Simulation summary

crystal; space group; experiment; method; volume [Å³/atom]
YMnNi4; Cmmm, orthorhombic; -; DFT-r2SCAN; 13.9
NiPt5Te12; C2/m, monoclinic; -; r2SCAN+rVV10; 25.8
CaLaPd8B2; P6/mmm, hexagonal; -; DFT-r2SCAN; 16.4
Mg5InGa; P4/mmm, tetragonal; -; DFT-r2SCAN; 22.4
MgHf2ZrRh4; R-3m; -; DFT-r2SCAN; 16.8
C20H18I2N2O6Pd; P-1, triclinic; -; r2SCAN+rVV10; 11.6
NbV6Mo; Amm2, orthorhombic; -; DFT-r2SCAN; 14.3
ZnFe2O4; P3m1, trigonal; ZnFe2O4 (Fd-3m): volume 10.74 Å³/atom (diffraction); r2SCAN+U; 10.8